Simulation summary

Q: What does GGA-PBE give for Cs2SnGeI6 (P4/m, tetragonal) (-2% uniaxial strain along [001]) (remark: doubtful)?
A: The energy relative to the unstrained cell is 1.869 meV/atom.

Q: What does r²SCAN give for cubic stannous telluride (-3% biaxial strain in the (001) plane)?
A: The energy relative to the unstrained cell is 26.51 meV/atom and the mean in-plane stress, positive in tension is -4.727 GPa.

Task: estimate the r²SCAN result for SrTi2ZrO6 (P4/mmm).
Answer: density 5.309 g/cm³, mean distance to the nearest neighbour 2.070 Å, lattice constant a 3.890 Å, lattice constant c 7.661 Å and mean distance from the Zr site to its 12 nearest neighbours 2.644 Å

Q: What does r2SCAN+rVV10 give for MgSnSeTe (P-6m2, hexagonal) (at 0.5 GPa)?
A: The change in volume is -1.758 %.

Task: estimate the r²SCAN result for LiMnSbO4 (P4322, tetragonal).
Answer: net magnetic moment 0.00 μB/atom

Q: What does rigid-ion Morse (force field) give for MgCoO2 (P3m1, trigonal) (remark: not the ground state)?
A: The lowest optical phonon at the zone centre (negative if imaginary) is 136.1 cm⁻¹.

Q: What does LDA give for Pb2ZrTiO6 (lead zirconate titanate 50/50) (R3m, rhombohedral) (+0.8% biaxial strain in the (0001) plane)?
A: The volume is 13.1 Å³/atom.

Task: estimate the PET-MAD-S 1.6 (machine-learned potential) result for Sn2Pb3Se4Te (I4mm, tetragonal) (remark: without LO-TO splitting).
Answer: highest zone-center phonon frequency 152 cm-1

Q: What does optB86b-vdW give for CdI2-type hafnium(IV) selenide?
A: The volume is 24.9 Å³/atom.

Task: estimate the PET-OMat-S (machine-learned potential) result for W2VS4Se2 (Cm) (remark: doubtful: it includes the strain energy of another functional's geometry).
Answer: formation energy -0.74 eV/atom

Task: estimate the GGA-PBEsol result for LaSb2 (lanthanum diantimonide) (Cmce, orthorhombic) (+2.4% biaxial strain in the (001) plane, other dimensions held) (remark: doubtful).
Answer: density of states within about 0.4 eV of the Fermi level 0.436 states/eV per atom and energy relative to the unstrained cell 15.57 meV/atom

Task: estimate the AM05 result for Zr3Ag (Pm-3m, cubic) (-1.5% biaxial strain in the (001) plane).
Answer: density of states within about 0.2 eV of the Fermi level 1.294 states/eV per atom, mean Fermi velocity 2.857 10⁵ m/s, energy relative to the unstrained cell 2.975 meV/atom and mean in-plane stress, positive in tension -1.612 GPa

Task: estimate the SevenNet-0 (machine-learned potential) result for Mg3ZnO4 (R-3m, rhombohedral).
Answer: volume 9.8 Å³/atom

Q: What does GGA-PBEsol give for SnGe5N8 (R-3m, rhombohedral) (at 8 GPa)?
A: The calculated band gap is 1.90 eV.

Q: What does GGA-PBE give for AlGa3O6 (Cm, monoclinic) (-1% uniaxial strain along [001])?
A: The energy relative to the unstrained cell is 0.794 meV/atom and the uniaxial stress, positive in tension is -2.310 GPa.

Task: estimate the GGA-PBEsol result for LaCaAlTiO6 (F-43m, cubic).
Answer: Poisson's ratio (Hill average) 0.248, longitudinal speed of sound in a polycrystal 8.213 km/s, transverse speed of sound in a polycrystal 4.753 km/s and elastic Debye temperature 706.6 K

Q: What does PBE+D3(BJ) give for SbAsP2Cl2 (P-6m2)?
A: The density of states within about 0.2 eV of the Fermi level is 0.554 states/eV per atom.

Task: estimate the PET-MAD-S 1.6 (machine-learned potential) result for Hf2Zr2C3N (R-3m, rhombohedral).
Answer: shear modulus (Hill average) 155.7 GPa, Young's modulus (Hill average) 377.9 GPa, elastic constant C11 423.8 GPa, elastic constant C12 114.2 GPa, elastic constant C13 124.5 GPa and elastic constant C33 402.4 GPa

When InN (P63mc) is measured, the Vickers hardness is 11.2 GPa and the Debye temperature is 660 K (wurtzite, calorimetric, calorimetry). When InN (P63mc) is measured, the C44 is 55 GPa (film, grazing-incidence inelastic x-ray scattering).
Task: estimate the GGA-PBE result for wurtzite InN (P63mc).
Answer: elastic constant C44 47.35 GPa, Poisson's ratio (Hill average) 0.311, Vickers hardness (empirical estimate) 8.084 GPa, longitudinal speed of sound in a polycrystal 5.402 km/s, transverse speed of sound in a polycrystal 2.827 km/s and elastic Debye temperature 373.9 K

Experimentally, unstrained NiS (R3m) has a volume of 14.02 Å³/atom (diffraction).
Q: What does GGA-PBEsol give for NiS (nickel sulphide) (Fm-3m, cubic) (+0.5% biaxial strain in the (001) plane)?
A: The volume is 12.7 Å³/atom.

Q: What does LDA give for Co2Ni (Cm, monoclinic)?
A: The net magnetic moment is 1.32 μB/atom.

Task: estimate the GGA-PBEsol result for Ga2Al3Sb2As3 (Cm, monoclinic).
Answer: volume 25.1 Å³/atom

Q: What does GW (G₀W₀@PBE) give for sulvanite copper niobium sulfide (P-43m, cubic)?
A: The calculated smallest direct gap is 2.876 eV.

Task: estimate the GGA-PBE result for a sheet of GeBi2SeTe3.
Answer: mean distance to the nearest neighbour 3.007 Å, height between the outermost atoms 11.10 Å, lattice constant a 4.283 Å and mean distance from the Bi site to its 6 nearest neighbours 3.090 Å

Task: estimate the GGA-PBE result for Sr4AsNbO8 (C2/m, monoclinic).
Answer: volume 15.2 Å³/atom

Task: estimate the PET-OMat-S (machine-learned potential) result for GeTe (germanium(II) telluride) (F-43m, cubic) (remark: doubtful: it includes the strain energy of another functional's geometry).
Answer: energy relative to the rocksalt structure 233.6 meV/atom

Q: What does PET-OMat-S (machine-learned potential) give for ZnCdAl (P4mm, tetragonal) (-1% uniaxial strain along [110])?
A: The volume is 19.2 Å³/atom.

Experimentally, LaFeO3 (orthorhombic perovskite, Pnma) has a saturation moment per atom of 0.0088 μB (single crystal, in a saturating field, weak ferromagnetic moment of canted antiferromagnet).
Task: estimate the GGA-PBE result for cubic perovskite lanthanum iron oxide.
Answer: net magnetic moment 0.63 μB/atom

Q: What does GGA-PBEsol give for a 2D sheet of NbW3Se8 (remark: doubtful: the average over energy may be far from the value at the Fermi level itself, and can even change the other way)?
A: The density of states within about 0.2 eV of the Fermi level is 0.438 states/eV per atom.

Q: What does WC give for ZrVN2 (R-3m, rhombohedral)?
A: The calculated band gap is 0.00 eV.

Q: What does PET-OMat-S (machine-learned potential) give for YNbC2 (R-3m, rhombohedral)?
A: The shear modulus (Hill average) is 138.1 GPa, the Young's modulus (Hill average) is 335.2 GPa, the elastic constant C11 is 373.3 GPa, the elastic constant C12 is 101.3 GPa, the elastic constant C13 is 112.9 GPa and the elastic constant C33 is 356.0 GPa.

Q: What does GGA-PBE give for Ge3Sn (P-6m2, hexagonal)?
A: The lowest optical phonon at the zone centre (negative if imaginary) is 35.39 cm⁻¹.